Calculated properties

Ta₃Ti₂Ca₄N₉ (P3̄m1) by r2SCAN => atomic volume 11.6 Å³ per atom
TlBaKGe (F4̄3m) by r2SCAN => atomic volume 33.9 Å³ per atom
Cu5Be7 (R-3m) by r2SCAN => atomic volume 9.2 Å³ per atom
ZrN (P6₃/mmc) by r2SCAN => atomic volume 12.1 Å³ per atom [experimental value: ZrN (Fm-3m): volume 11.99 Å³/atom (diffraction)]
VTaO₅ (P4/n) by r2SCAN+rVV10 => atomic volume 12.6 Å³ per atom [experimental value: VTaO5 (Pnma): volume 16.19 Å³/atom (diffraction)]
Sc12C5S7 (P2/m) by r2SCAN => atomic volume 15.6 Å³ per atom
BiPo₂Te₃ (Cmcm) by r2SCAN+rVV10 => atomic volume 34.2 Å³ per atom
Mn₂BaO₃ (Immm) by r2SCAN+U => atomic volume 14.2 Å³ per atom [experimental value: volume 14.23 Å³/atom (diffraction)]
HfTaSi (P4/mbm) by r2SCAN => atomic volume 17.1 Å³ per atom
Y3Cu2O6 (I4/mmm) by r2SCAN => atomic volume 12.2 Å³ per atom
CuCsGeSe₃ (P42₁2) by HSE06 => atomic volume 33.5 Å³ per atom
TiTa4Fe6Sb5 (I-4) by r2SCAN => atomic volume 16.5 Å³ per atom
Se₅S (P2/c) by r2SCAN => atomic volume 30.2 Å³ per atom
Sn₄O₂IBrF₂ (Pmna) by MS2 => atomic volume 21.3 Å³ per atom
GaO₂H (Pmn2₁) by r2SCAN => atomic volume 11.1 Å³ per atom [experimental value: GaO2H (Pnma): volume 8.21 Å³/atom (303 K, diffraction)]
InHgAgS₃ (C222₁) by r2SCAN+rVV10 => atomic volume 24.6 Å³ per atom
SnTiGe₂Se₆ (R3) by optB88-vdW => atomic volume 25.9 Å³ per atom
L12 Pd₃Ti (Pm3̄m) by r2SCAN => atomic volume 14.8 Å³ per atom [experimental value: volume 13.94 Å³/atom (diffraction)]
SnInTa₄B₄ (P6̄m2) by r2SCAN => atomic volume 13.4 Å³ per atom
AlSiAsO₅ (P1̄) by r2SCAN => atomic volume 12.8 Å³ per atom
beta-BeCl₂ by r2SCAN+rVV10 => atomic volume 20.6 Å³ per atom [experimental value: volume 21.09 Å³/atom (diffraction)]
Mn3As (I-4) by r2SCAN => atomic volume 15.2 Å³ per atom
Ga₂Er₁₅Si₁₄ (Pmma) by r2SCAN+rVV10 => atomic volume 20.6 Å³ per atom
ordered YSe₀.₇₅S₀.₂₅ (Pm3̄m) by r2SCAN+rVV10 => atomic volume 23.0 Å³ per atom
GaMo₂C MAX phase (P6₃/mmc) by PBEsol => atomic volume 13.0 Å³ per atom
InBiSe₂ (R3̄m) by r2SCAN+rVV10 => atomic volume 28.1 Å³ per atom
V₃B₇ (P6/m) by r2SCAN => atomic volume 8.0 Å³ per atom
BiZn(OH)Te₂·5H₂O (Cm) by optB86b-vdW => atomic volume 13.6 Å³ per atom
1T-Ta2CS2 (P-3m1) by vdW-DF-cx => atomic volume 15.8 Å³ per atom
BiSbC₃H₆Te₂Cl₂ (Pm) by rev-vdW-DF2 => atomic volume 18.4 Å³ per atom
α-GeTe (R3m) by r2SCAN+rVV10 => atomic volume 27.2 Å³ per atom [experimental value: GeTe (Fm-3m): volume 26.81 Å³/atom (diffraction)]
LuTe₂ (P3̄m1) by rev-vdW-DF2 => atomic volume 32.2 Å³ per atom